Relaxed structures from a DFT study of interstitial P in YF3 (Pnma)

They can include metastable forms and reference structures, such as a clean host or a free molecule. Learned potentials proposed many of the starting structures, and made any amorphous part.

A periodic cell (F72PY24, charge -3), relaxed in r2SCAN with forces of up to 0.15 eV/Å left:
97
Lattice="6.3732 -6.8609 4.3766 -6.3732 -6.8609 -4.3766 6.3732 0 -8.7532" pbc="T T T"
F 2.291 -6.351 -11.458
Y 2.37 -8.545 -10.679
F 1.127 -7.305 -9.312
F 3.084 -5.144 -9.074
Y 5.572 -8.559 -9.013
Y 5.485 -1.719 -8.922
Y 0.851 -5.151 -8.504
F 3.355 -8.599 -8.36
F -0.975 -6.537 -8.307
F 5.373 -10.735 -8.235
F 5.297 -3.895 -8.209
F 5.334 -6.483 -8.109
F 2.154 -10.732 -7.095
F 2.185 -6.477 -7.123
F 2.165 -3.89 -7.08
F 8.524 -3.794 -7.062
F 0.219 -8.644 -7.039
F 6.553 -8.573 -7.007
Y 4.092 -11.999 -6.876
F 8.37 -10.703 -6.858
F 8.471 -6.313 -6.931
Y 4.02 -5.175 -6.821
F 6.458 -1.826 -6.819
Y 2.361 -8.606 -6.307
F -0.019 -5.248 -6.337
F 6.236 -12.081 -6.153
Y 8.632 -8.542 -6.164
F -1.947 -7.445 -6.154
Y 2.37 -1.71 -6.197
F 4.277 -9.849 -6.052
F 6.204 -5.087 -6.12
F 4.253 -7.298 -5.959
F 4.254 -3.034 -6.048
F 4.26 -0.456 -6.039
F -3.879 -6.259 -5.433
F 0.983 -9.904 -4.984
F 1.005 -7.306 -5
F 0.95 -2.992 -4.995
F 3.019 -11.994 -4.907
F 7.29 -9.871 -4.88
F 7.277 -7.226 -4.939
F 7.475 -3.034 -4.873
F 3.042 -5.127 -4.793
F 9.422 -5.103 -4.719
Y 5.564 -1.779 -4.658
Y -0.797 -8.595 -4.602
Y 5.411 -8.63 -4.432
Y 0.806 -12.073 -4.19
Y 0.84 -5.134 -4.228
F 3.082 -8.579 -4.122
F -2.989 -8.569 -3.97
Y 7.182 -5.168 -4.043
F 3.374 -1.842 -3.993
F 5.248 -10.885 -3.919
F 9.637 -8.581 -3.928
F -1.029 -10.733 -3.786
F -0.989 -6.438 -3.793
F 11.722 -6.423 -3.826
F 5.299 -3.891 -3.832
F 5.232 -6.45 -3.721
F 2.181 -13.557 -3.239
F -0.401 -3.727 -3.113
F 2.104 -10.813 -2.88
F 6.925 -8.532 -2.868
F 2.084 -6.385 -2.787
F 2.158 -3.805 -2.757
F 8.547 -6.412 -2.719
Y 3.968 -12.219 -2.588
F 0.195 -8.573 -2.59
F 4.671 -9.046 -2.373
Y 3.932 -5.128 -2.403
Y -2.211 -5.044 -2.352
F 0.157 -1.435 -2.392
Y 2.444 -8.693 -1.88
F -0.08 -12.083 -1.768
F 6.208 -5.109 -1.83
Y 2.341 -1.635 -1.793
F -2.114 -9.851 -1.647
F -2.116 -7.323 -1.626
F 4.235 -3.029 -1.585
F -2.183 -2.91 -1.581
F -0.18 -5.437 -1.526
F 4.036 -7.085 -1.386
F 7.165 -7.331 -0.714
F 0.948 -9.848 -0.6
F 1.011 -3.101 -0.567
F 1.138 -7.329 -0.474
P 3.747 -10.792 -0.405
F 3.009 -5.046 -0.294
F 1.004 -0.727 -0.093
Y 5.388 -8.66 -0.027
Y 1.08 -11.965 0.214
Y 0.85 -5.174 0.36
F 5.3 -6.387 0.621
F 3.296 -8.21 0.706
Y 4.05 -5.144 1.992
F 4.193 -7.233 2.875

A periodic cell (F72PY24, charge -1), relaxed in r2SCAN with forces of up to 0.23 eV/Å left:
97
Lattice="6.3732 -6.8609 4.3766 -6.3732 -6.8609 -4.3766 6.3732 0 -8.7532" pbc="T T T"
F 2.06 -6.438 -11.505
Y 2.251 -8.63 -10.751
F 1.001 -7.301 -9.35
F 2.939 -5.103 -9.248
Y 5.59 -1.761 -9.012
F 5.066 -6.329 -8.707
F 3.28 -8.583 -8.529
Y 0.834 -5.166 -8.49
F 5.28 -10.754 -8.31
F -1.058 -6.462 -8.224
F 5.365 -3.908 -8.201
F 2.139 -6.464 -7.185
F 2.137 -10.754 -7.139
F 8.548 -10.736 -7.117
F 8.392 -3.984 -7.085
F 0.129 -8.566 -6.954
P 6.352 -8.476 -6.982
F 2.168 -3.929 -7.043
F 6.393 -6.745 -6.887
F 6.464 -1.772 -6.949
Y 4.031 -12.024 -6.836
Y 4.051 -5.188 -6.848
Y 2.366 -8.603 -6.387
Y 2.367 -1.734 -6.274
F 6.225 -11.93 -6.192
Y 8.847 -8.632 -6.157
F -0.125 -5.176 -6.192
F -2.13 -7.328 -6.063
F 4.201 -2.993 -6.015
F 4.262 -0.448 -6.028
F 4.099 -9.958 -5.92
F 4.068 -7.249 -5.902
F 6.022 -4.774 -5.911
F 1.069 -9.895 -4.972
F 1.093 -7.314 -4.964
F -5.316 -7.326 -4.907
F 1.082 -3.03 -4.879
F 7.449 -2.966 -4.856
F -3.318 -5.183 -4.77
F 9.42 -5.213 -4.781
F 3.073 -5.116 -4.754
F 3.053 -12.094 -4.749
F 7.482 -9.891 -4.739
Y -0.809 -8.601 -4.729
F 7.53 -7.312 -4.725
Y 5.526 -1.751 -4.65
Y 5.458 -8.614 -4.465
Y 0.862 -12.034 -4.115
F -3.091 -8.641 -4.069
Y 0.867 -5.18 -4.127
Y 7.212 -5.162 -4.091
F 3.326 -1.722 -3.978
F -1.027 -10.752 -3.881
F 3.274 -8.617 -3.921
F 9.787 -8.621 -3.942
F -1.022 -6.459 -3.918
F -1.054 -3.908 -3.884
F 5.306 -10.78 -3.823
F 11.733 -6.454 -3.812
F 5.326 -6.432 -3.817
F 5.336 -3.819 -3.722
F 2.168 -10.761 -2.755
F 2.177 -6.46 -2.752
F 2.126 -13.315 -2.685
F 0.183 -8.61 -2.702
F 2.153 -3.884 -2.718
F 8.531 -6.431 -2.639
F 0.166 -1.761 -2.577
Y 4.027 -12.054 -2.462
F 6.528 -8.606 -2.462
Y -2.349 -5.194 -2.48
Y 4.029 -5.161 -2.463
F -2.238 -7.393 -1.954
Y 2.386 -8.62 -1.893
F -0.07 -5.156 -1.915
Y 2.353 -1.753 -1.912
F -0.136 -12.043 -1.837
F -2.249 -9.951 -1.799
F 6.252 -5.197 -1.789
F 4.265 -9.897 -1.673
F 4.258 -7.328 -1.653
F 4.239 -3.025 -1.653
F -2.028 -3.083 -1.644
F 1.033 -9.939 -0.671
F 1.027 -7.296 -0.673
Y -0.923 -8.61 -0.639
F 7.453 -7.329 -0.481
F 1.065 -3.05 -0.533
F 3.04 -5.156 -0.419
Y 5.552 -8.619 -0.252
Y 0.818 -5.257 0.205
Y 0.829 -11.999 0.253
F 3.386 -8.651 0.401
F 5.333 -6.461 0.505
F 2.331 -6.535 1.573
Y 4.025 -5.209 1.881
F 4.365 -7.323 2.748

A periodic cell (F72PY24, charge +3), relaxed in r2SCAN with forces of up to 0.22 eV/Å left:
97
Lattice="6.3732 -6.8609 4.3766 -6.3732 -6.8609 -4.3766 6.3732 0 -8.7532" pbc="T T T"
F 1.843 -6.558 -11.479
Y 2.327 -8.672 -10.437
F 1.023 -7.305 -9.207
Y 5.556 -8.494 -9.05
F 3.023 -5.109 -9.034
Y 5.476 -1.723 -8.918
F 3.323 -8.579 -8.376
Y 0.828 -5.158 -8.43
F 5.325 -6.368 -8.309
F 5.329 -3.894 -8.322
F 5.491 -13.304 -8.248
F 5.196 -10.646 -8.245
F -1.136 -6.483 -8.194
F 8.694 -10.841 -7.094
F 2.125 -10.734 -7.114
F 2.132 -6.437 -7.059
F 8.539 -6.403 -7.083
F 8.557 -3.811 -7.079
F 6.541 -8.608 -6.985
F 2.055 -3.894 -6.984
Y 3.969 -12.024 -6.872
F 0.067 -8.578 -6.904
F 6.546 -1.784 -6.908
Y 4.039 -5.157 -6.81
Y 2.412 -8.602 -6.309
Y 8.726 -8.552 -6.309
Y 2.309 -1.734 -6.339
F 6.193 -11.936 -6.174
F -0.234 -5.168 -6.211
F 6.256 -5.127 -6.202
F 4.294 -7.314 -6.095
F 4.26 -3.004 -6.126
F 4.259 -0.441 -6.128
F 4.249 -9.884 -6.048
F -2.341 -7.101 -5.696
F 1.122 -9.942 -4.952
F 7.478 -9.886 -4.93
F 1.146 -7.381 -4.926
F 7.439 -7.299 -4.91
F -4.601 -7.216 -4.927
F 3.04 -11.983 -4.812
F 3.082 -5.165 -4.779
F 7.386 -3.037 -4.821
Y -0.659 -8.719 -4.699
Y 5.566 -8.573 -4.684
F 9.425 -5.156 -4.729
F 1.063 -2.946 -4.71
Y 5.523 -1.741 -4.695
P -3.174 -6.699 -4.226
Y 0.886 -5.22 -4.224
F 3.351 -1.74 -4.152
Y 0.804 -12.071 -4.123
Y 7.174 -5.18 -4.088
F 3.376 -8.619 -3.999
F 9.675 -8.607 -3.981
F -1.04 -10.748 -3.868
F 5.361 -10.704 -3.915
F -2.941 -8.391 -3.821
F -0.82 -6.586 -3.76
F 5.313 -6.452 -3.848
F -1.091 -3.976 -3.83
F 5.264 -3.858 -3.818
F 2.211 -13.361 -2.866
F 2.057 -10.701 -2.782
F 2.161 -6.474 -2.776
Y 3.972 -11.863 -2.718
F 8.451 -6.444 -2.682
F 2.14 -4.005 -2.747
F 0.151 -8.642 -2.572
F 6.483 -8.645 -2.546
F -0.005 -1.595 -2.483
Y 4.032 -5.191 -2.437
Y 2.135 -1.893 -2.387
Y -2.095 -5.052 -2.092
Y 2.338 -8.553 -1.952
F 0.041 -5.091 -1.777
F 6.212 -5.146 -1.795
F -0.101 -12.048 -1.726
F 4.19 -9.895 -1.666
F -2.094 -9.822 -1.678
F 4.239 -7.314 -1.65
F -2.233 -7.242 -1.627
F -2.097 -2.905 -1.636
F 4.083 -2.807 -1.641
F 2.725 -11.972 -0.705
F 1.096 -2.837 -0.557
F 1.051 -9.782 -0.476
F 7.384 -7.356 -0.494
F 1.074 -7.246 -0.547
F 3.075 -5.109 -0.383
Y 5.459 -8.612 -0.279
Y 0.917 -5.107 0.311
Y 0.679 -11.732 0.431
F 3.313 -8.589 0.396
F 5.29 -6.446 0.551
Y 4.061 -5.156 1.971
F 4.215 -7.265 2.809

A periodic cell (F72PY24, charge +5), relaxed in r2SCAN with forces of up to 0.31 eV/Å left:
97
Lattice="6.3732 -6.8609 4.3766 -6.3732 -6.8609 -4.3766 6.3732 0 -8.7532" pbc="T T T"
Y 2.384 -8.746 -10.343
F 4.081 -7.195 -10.281
F 1.094 -7.221 -9.329
Y 5.558 -8.441 -9.031
F 2.982 -5.102 -8.889
Y 5.481 -1.661 -8.906
F 5.289 -3.939 -8.527
Y 0.819 -5.145 -8.374
F 3.337 -8.591 -8.31
F 5.344 -6.32 -8.311
F 5.586 -13.263 -8.229
F 5.186 -10.613 -8.24
F -1.086 -6.499 -8.172
F 8.756 -10.892 -7.07
F 2.121 -10.705 -7.095
F 8.534 -6.365 -7.071
F 8.617 -3.78 -7.125
F 6.553 -8.635 -6.985
F 2.08 -6.446 -6.952
F 6.704 -1.71 -6.989
Y 3.958 -11.996 -6.868
F 0.11 -8.653 -6.942
F 2.026 -3.893 -6.879
Y 4.058 -5.146 -6.747
Y 2.324 -1.709 -6.371
Y 2.412 -8.592 -6.251
Y 8.716 -8.488 -6.301
F 6.268 -11.928 -6.185
F 6.275 -5.057 -6.243
F 4.353 -2.968 -6.248
F 4.302 -0.414 -6.172
F 4.311 -7.3 -6.089
F -0.327 -5.149 -6.134
F 4.26 -9.876 -6.03
F -2.327 -7.204 -5.695
F -4.548 -7.375 -5.014
F 1.193 -9.972 -4.881
F 7.505 -9.87 -4.901
F 0.792 -7.317 -4.896
F 7.428 -7.273 -4.901
F -3.472 -5.379 -4.929
F 3.043 -11.991 -4.812
Y -0.657 -8.962 -4.831
F 3.074 -5.122 -4.756
F 7.376 -3.032 -4.827
Y 5.58 -8.565 -4.673
F 9.417 -5.103 -4.713
Y 5.557 -1.718 -4.75
F 1.089 -2.925 -4.599
P -3.181 -6.861 -4.374
Y 0.897 -5.198 -4.214
F 3.397 -1.76 -4.234
Y 0.825 -12.142 -4.094
Y 7.17 -5.154 -4.069
F 3.336 -8.619 -4.035
F 9.676 -8.597 -3.99
F 5.377 -10.689 -3.921
F -1.018 -10.821 -3.83
F -2.889 -8.342 -3.817
F 5.322 -6.449 -3.846
F 5.247 -3.851 -3.846
F -1.814 -6.348 -3.731
F -1.038 -3.965 -3.724
F -4.033 -6.516 -3.051
F 2.177 -6.526 -2.87
F 2.299 -13.388 -2.841
Y 3.991 -11.838 -2.783
F 2.042 -10.781 -2.685
F 0.052 -8.492 -2.672
F 8.437 -6.423 -2.657
F 2.104 -4.104 -2.677
Y 2.031 -1.978 -2.6
F 6.478 -8.665 -2.502
F -0.052 -1.506 -2.459
Y 4.038 -5.229 -2.446
Y 2.3 -8.55 -1.993
F 0.055 -5.357 -1.91
F 6.198 -5.087 -1.76
Y -2.024 -4.882 -1.774
F -0.047 -12.091 -1.701
F -2.037 -9.802 -1.683
F 4.215 -7.355 -1.676
F -2.101 -2.757 -1.69
F 3.995 -2.827 -1.677
F 4.136 -9.941 -1.622
F 1.041 -2.894 -0.647
F 1.023 -9.762 -0.54
F 1.101 -7.255 -0.538
F 7.409 -7.404 -0.431
F 3.11 -5.138 -0.391
Y 5.4 -8.618 -0.266
Y 0.98 -5.101 0.272
F 3.27 -8.584 0.398
Y 0.667 -11.625 0.455
F 5.278 -6.466 0.544
Y 4.077 -5.173 1.997
F 4.203 -7.196 2.875

A periodic cell (F72PY24, atomic moments summing to 0.6 μB), relaxed in r2SCAN with forces of up to 0.19 eV/Å left:
97
Lattice="6.3732 -6.8609 4.3766 -6.3732 -6.8609 -4.3766 6.3732 0 -8.7532" pbc="T T T"
F 2.039 -6.413 -11.502
Y 2.237 -8.626 -10.771
F 1.012 -7.308 -9.339
F 2.947 -5.09 -9.245
Y 5.596 -1.754 -9.015
F 5.077 -6.348 -8.637
F 3.304 -8.589 -8.527
Y 0.839 -5.177 -8.488
F 5.268 -10.737 -8.312
F -1.057 -6.46 -8.225
F 5.364 -3.898 -8.215
F 2.163 -6.468 -7.17
F 2.169 -10.739 -7.133
F 8.494 -10.684 -7.103
F 8.382 -3.997 -7.095
F 0.145 -8.576 -6.958
P 6.213 -8.498 -6.996
F 2.153 -3.913 -7.042
F 6.481 -6.875 -6.898
Y 4.029 -5.162 -6.862
F 6.454 -1.766 -6.947
Y 4.036 -12.026 -6.839
Y 2.381 -8.6 -6.38
F 6.22 -11.932 -6.187
F -0.12 -5.181 -6.193
Y 2.375 -1.732 -6.24
Y 8.857 -8.628 -6.112
F -2.13 -7.325 -6.071
F 4.204 -9.905 -5.966
F 4.186 -7.301 -5.975
F 6.045 -4.881 -5.962
F 4.216 -3.003 -6.018
F 4.263 -0.447 -6.026
F 1.09 -9.889 -4.968
F 1.104 -7.317 -4.964
F -5.312 -7.321 -4.904
F 1.081 -3.029 -4.861
F 7.442 -2.982 -4.876
F 3.063 -12.045 -4.751
F -3.326 -5.152 -4.751
F 3.073 -5.165 -4.763
F 9.408 -5.221 -4.795
F 7.464 -9.88 -4.742
Y -0.805 -8.601 -4.749
F 7.506 -7.34 -4.73
Y 5.529 -1.75 -4.641
Y 5.483 -8.624 -4.371
Y 0.861 -12.023 -4.115
F -3.09 -8.635 -4.079
Y 0.862 -5.185 -4.125
Y 7.218 -5.152 -4.086
F 9.772 -8.621 -3.952
F 3.326 -1.725 -3.987
F -1.024 -10.745 -3.893
F 3.294 -8.608 -3.936
F -1.028 -6.459 -3.923
F -1.058 -3.903 -3.88
F 5.309 -10.783 -3.816
F 11.725 -6.45 -3.82
F 5.33 -6.445 -3.807
F 5.331 -3.839 -3.757
F 2.13 -13.302 -2.686
F 2.158 -10.747 -2.725
F 0.186 -8.602 -2.712
F 2.162 -6.468 -2.724
F 2.152 -3.896 -2.717
F 8.53 -6.433 -2.645
F 0.158 -1.762 -2.557
Y 4.027 -12.05 -2.451
Y -2.375 -5.17 -2.509
Y 4.029 -5.164 -2.462
F 6.534 -8.605 -2.431
F -2.263 -7.358 -1.954
Y 2.39 -8.615 -1.883
F -0.098 -5.168 -1.903
Y 2.353 -1.749 -1.921
F -0.147 -12.022 -1.83
F -2.269 -9.943 -1.832
F 6.26 -5.182 -1.8
F 4.278 -9.88 -1.684
F 4.263 -7.333 -1.651
F 4.243 -3.022 -1.675
F -2.058 -3.062 -1.646
Y -0.952 -8.601 -0.728
F 1.009 -9.891 -0.626
F 1.011 -7.332 -0.617
F 7.454 -7.323 -0.469
F 1.071 -3.048 -0.532
F 3.038 -5.161 -0.416
Y 5.549 -8.614 -0.222
Y 0.812 -11.994 0.243
Y 0.816 -5.242 0.183
F 3.362 -8.663 0.413
F 5.334 -6.457 0.512
F 2.346 -6.567 1.576
Y 4.022 -5.209 1.869
F 4.352 -7.338 2.752

A periodic cell (F72PY24, charge +2, atomic moments summing to 0.6 μB), relaxed in r2SCAN with forces of up to 0.11 eV/Å left:
97
Lattice="6.3732 -6.8609 4.3766 -6.3732 -6.8609 -4.3766 6.3732 0 -8.7532" pbc="T T T"
F 1.958 -6.634 -11.632
Y 2.343 -8.702 -10.44
F 1.071 -7.287 -9.254
F 3.057 -5.13 -9.079
Y 5.564 -8.527 -9.028
Y 5.497 -1.689 -8.922
Y 0.865 -5.139 -8.468
F 3.322 -8.596 -8.362
F 5.329 -6.385 -8.273
F 5.337 -3.867 -8.252
F 5.229 -10.653 -8.2
F -1.064 -6.433 -8.249
F 8.641 -10.897 -7.116
F 2.13 -10.721 -7.093
F 2.154 -6.429 -7.08
F 8.526 -6.436 -7.1
F 2.125 -3.866 -7.064
F 6.538 -8.578 -6.969
F 8.53 -3.847 -7.043
F 0.133 -8.598 -6.916
F 6.524 -1.744 -6.874
Y 3.969 -12.003 -6.826
Y 4.044 -5.138 -6.812
Y 2.409 -8.58 -6.295
Y 8.738 -8.576 -6.314
Y 2.336 -1.721 -6.311
F 6.247 -11.985 -6.209
F -0.143 -5.116 -6.249
F 6.251 -5.136 -6.177
F 4.288 -7.296 -6.075
F 4.255 -2.994 -6.059
F 4.249 -9.862 -6.028
F 4.226 -0.432 -6.044
F -1.946 -7.091 -5.877
F 1.149 -9.928 -4.922
F 7.477 -9.871 -4.947
F 1.128 -7.334 -4.928
F 7.446 -7.291 -4.909
F 1.043 -2.993 -4.872
F 3.057 -11.987 -4.76
F 3.074 -5.151 -4.78
F 9.386 -5.14 -4.752
F 7.381 -3.031 -4.816
Y -0.644 -8.708 -4.695
Y 5.571 -8.549 -4.676
Y 5.514 -1.722 -4.655
P -3.187 -6.864 -4.374
Y 0.882 -5.171 -4.201
Y 0.815 -12.055 -4.095
Y 7.182 -5.173 -4.07
F 3.365 -8.581 -3.995
F 9.677 -8.572 -3.968
F 3.322 -1.729 -4.045
F -1.044 -10.757 -3.899
F 5.371 -10.691 -3.929
F -1.109 -3.974 -3.883
F 5.307 -6.43 -3.837
F 11.624 -6.386 -3.818
F 5.274 -3.851 -3.801
F -2.794 -8.593 -3.723
F -0.838 -6.524 -3.672
F 2.236 -13.327 -2.772
F 2.1 -10.71 -2.75
F 2.147 -6.436 -2.751
F 2.123 -3.912 -2.76
Y 4.037 -11.884 -2.681
F 8.464 -6.425 -2.672
F 0.165 -8.651 -2.571
F 6.501 -8.585 -2.57
F 0.006 -1.82 -2.626
Y 4.015 -5.145 -2.432
Y -2.127 -5.074 -2.186
Y 2.134 -1.785 -2.185
Y 2.345 -8.555 -1.937
F -0.16 -11.931 -1.799
F 6.214 -5.143 -1.777
F 4.222 -9.875 -1.703
F -0.001 -5.04 -1.743
F -2.093 -9.873 -1.619
F -2.232 -7.254 -1.597
F 4.225 -7.286 -1.647
F -2.117 -2.95 -1.61
F 4.11 -2.826 -1.63
F 0.842 -0.334 -0.697
F 2.798 -11.992 -0.642
F 1.061 -7.261 -0.554
F 1.049 -9.825 -0.47
F 7.424 -7.336 -0.473
F 1.116 -2.885 -0.488
F 3.06 -5.108 -0.37
Y 5.493 -8.606 -0.316
Y 0.648 -11.873 0.323
Y 0.886 -5.115 0.323
F 3.319 -8.615 0.377
F 5.317 -6.46 0.56
Y 4.033 -5.168 1.943
F 4.231 -7.286 2.758

A periodic cell (F72PY24, charge +4, atomic moments summing to 0.8 μB), relaxed in r2SCAN with forces of up to 0.20 eV/Å left:
97
Lattice="6.3732 -6.8609 4.3766 -6.3732 -6.8609 -4.3766 6.3732 0 -8.7532" pbc="T T T"
F 2.065 -6.535 -11.666
Y 2.356 -8.723 -10.381
F 1.053 -7.253 -9.305
Y 5.559 -8.459 -9.048
F 2.997 -5.106 -9.006
Y 5.471 -1.705 -8.915
Y 0.83 -5.145 -8.41
F 5.293 -3.927 -8.435
F 3.336 -8.579 -8.348
F 5.315 -6.346 -8.333
F 5.536 -13.285 -8.242
F 5.181 -10.621 -8.243
F -1.109 -6.488 -8.18
F 8.71 -10.852 -7.09
F 2.122 -10.719 -7.098
F 8.53 -6.384 -7.069
F 8.582 -3.801 -7.09
F 6.542 -8.616 -6.988
F 2.111 -6.45 -7.037
F 6.633 -1.759 -6.958
Y 3.962 -12.011 -6.867
F 0.083 -8.597 -6.912
F 2.048 -3.887 -6.948
Y 4.035 -5.153 -6.788
Y 2.318 -1.724 -6.352
Y 2.415 -8.596 -6.275
Y 8.72 -8.525 -6.304
F 6.235 -11.938 -6.187
F -0.268 -5.161 -6.177
F 6.256 -5.092 -6.226
F 4.305 -2.983 -6.184
F 4.286 -0.426 -6.154
F 4.304 -7.308 -6.095
F 4.257 -9.883 -6.038
F -2.406 -7.175 -5.689
F -4.621 -7.278 -4.987
F 1.145 -9.944 -4.907
F 7.48 -9.874 -4.919
F 1.052 -7.369 -4.909
F 7.431 -7.288 -4.902
F -3.515 -5.267 -4.92
F 3.042 -11.98 -4.805
F 3.051 -5.155 -4.781
F 7.379 -3.033 -4.81
Y -0.662 -8.776 -4.724
Y 5.571 -8.566 -4.676
F 9.418 -5.128 -4.72
Y 5.539 -1.727 -4.712
F 1.088 -2.931 -4.625
P -3.237 -6.826 -4.303
Y 0.85 -5.239 -4.19
F 3.381 -1.732 -4.192
Y 0.813 -12.087 -4.107
Y 7.168 -5.173 -4.076
F 3.36 -8.628 -4.012
F 9.668 -8.598 -3.986
F -1.037 -10.759 -3.861
F 5.364 -10.699 -3.916
F -2.994 -8.4 -3.828
F -1.069 -6.536 -3.806
F 5.311 -6.447 -3.849
F -1.076 -3.947 -3.776
F 5.252 -3.854 -3.834
F 2.243 -13.357 -2.841
F 2.172 -6.5 -2.799
Y 3.99 -11.854 -2.738
F 2.056 -10.748 -2.702
F 8.447 -6.434 -2.664
F 2.132 -4.066 -2.718
F 0.13 -8.574 -2.595
F 6.484 -8.659 -2.515
Y 2.06 -1.951 -2.524
F -0.046 -1.544 -2.467
Y 4.039 -5.199 -2.433
Y 2.334 -8.546 -1.958
Y -2.052 -4.993 -1.979
F 0.078 -5.187 -1.825
F 6.218 -5.128 -1.785
F -0.077 -12.054 -1.715
F -2.062 -9.811 -1.685
F 4.241 -7.331 -1.663
F -2.108 -2.848 -1.661
F 4.045 -2.808 -1.653
F 4.167 -9.922 -1.633
F -2.268 -7.23 -1.627
F 1.074 -2.861 -0.608
F 1.046 -9.767 -0.496
F 7.405 -7.377 -0.451
F 1.088 -7.246 -0.532
F 3.089 -5.124 -0.375
Y 5.438 -8.607 -0.27
Y 0.936 -5.097 0.302
Y 0.659 -11.669 0.438
F 3.294 -8.573 0.395
F 5.289 -6.442 0.544
Y 4.067 -5.165 1.974
F 4.207 -7.232 2.837

A periodic cell (F72PY24, charge -5), relaxed in r2SCAN with forces of up to 0.18 eV/Å left:
97
Lattice="6.3732 -6.8609 4.3766 -6.3732 -6.8609 -4.3766 6.3732 0 -8.7532" pbc="T T T"
Y 2.093 -8.321 -11.081
F 1.966 -5.994 -10.718
F 4.129 -7.322 -10.264
F 4.275 -9.975 -10.17
F 1 -7.436 -9.156
Y 5.458 -8.596 -8.957
F 3.263 -4.99 -8.96
Y 5.645 -1.603 -8.853
Y 0.926 -5.198 -8.662
F -1.008 -6.265 -8.353
F 5.34 -6.404 -8.181
F 5.364 -10.715 -8.11
F 3.433 -8.573 -8.098
F 5.412 -3.822 -8.113
F 2.146 -10.706 -7.131
F 8.645 -10.65 -7.117
F 8.521 -6.471 -7.128
F 2.157 -6.418 -7.109
F 2.08 -3.876 -7.121
F 0.284 -8.67 -6.969
Y 4.006 -11.98 -6.889
F 6.486 -8.521 -6.863
F 8.334 -3.974 -6.929
F -1.889 -7.686 -6.763
Y 4.017 -5.131 -6.817
F 6.199 -1.829 -6.669
Y -2.298 -5.204 -6.638
Y 8.81 -8.572 -6.292
Y 2.339 -1.73 -6.323
Y 2.358 -8.578 -6.213
F 6.092 -11.974 -6.137
F -0.111 -5.272 -6.12
F 6.167 -5.226 -6.107
F 4.254 -7.256 -5.97
F 4.154 -3.058 -5.984
F 4.164 -0.434 -5.994
F 4.232 -9.873 -5.931
F 2.944 -12.01 -4.99
F 1.023 -9.868 -4.964
F 7.512 -9.856 -4.954
F 0.98 -3.077 -5.048
F 1.043 -7.298 -4.927
F 7.452 -7.285 -4.913
F 3.038 -5.187 -4.764
F 9.389 -5.181 -4.766
F 7.285 -3.05 -4.847
Y 5.571 -8.594 -4.649
Y -0.963 -8.547 -4.574
P -3.067 -6.756 -4.462
Y 5.445 -1.691 -4.468
Y 0.877 -11.992 -4.144
Y 0.87 -5.16 -4.092
Y 7.198 -5.109 -4.108
F 3.107 -1.849 -4.139
F -0.982 -10.853 -3.989
F 9.708 -8.578 -3.97
F 3.353 -8.507 -3.964
F 11.606 -6.379 -3.853
F -1.124 -3.995 -3.95
F 5.502 -10.692 -3.815
F 5.324 -6.442 -3.812
F 5.215 -3.89 -3.801
F -2.787 -9.428 -3.598
F -0.564 -6.545 -3.284
F 2.283 -13.27 -2.973
F 2.282 -10.662 -3.028
F 8.483 -6.447 -2.769
F 0.253 -2.072 -2.833
F 2.174 -6.473 -2.713
F 2.158 -3.921 -2.723
F 0.194 -8.802 -2.609
F 6.565 -8.505 -2.637
Y 4.01 -5.178 -2.406
Y -2.272 -5.178 -2.34
Y 2.307 -1.62 -1.998
F -0.096 -11.75 -1.861
F 4.424 -9.751 -1.812
Y 2.335 -8.748 -1.834
F 6.26 -5.167 -1.848
F -0.105 -4.89 -1.657
F -2.027 -2.924 -1.663
F 4.231 -7.276 -1.611
F 4.167 -3.058 -1.62
F 2.702 -11.048 -0.801
F 7.382 -7.306 -0.594
F 1.002 -7.21 -0.611
F 0.951 -9.632 -0.363
F 1.157 -2.914 -0.449
Y 5.547 -8.599 -0.29
F 3.04 -5.152 -0.338
Y 0.966 -12.262 0.218
Y 0.844 -5.138 0.317
F 3.367 -8.561 0.36
F 5.358 -6.472 0.586
Y 4.039 -5.005 1.908
F 4.225 -7.23 2.736
F 6.899 -7.147 3.023
